[r²SCAN] aluminum nitride (P42/mnm, tetragonal): average volume per atom = 11 Å³/atom [expt.: AlN (P63mc): volume 10.43 Å³/atom (diffraction)]
[GGA-PBEsol] ZnHgMg2Te4 (R3m, rhombohedral): E_f = -0.5 eV atom⁻¹
[DD-r2SCANH] PbRuTaLi (F-43m, cubic): calculated E_g (direct) = 1.751 eV
[HSEsol] Sr2TiNbO6 (I4/m), +3% uniaxial strain along [110]: electronic DOS in a window of about ±0.2 eV centered on the Fermi energy = 0.191 states/eV per atom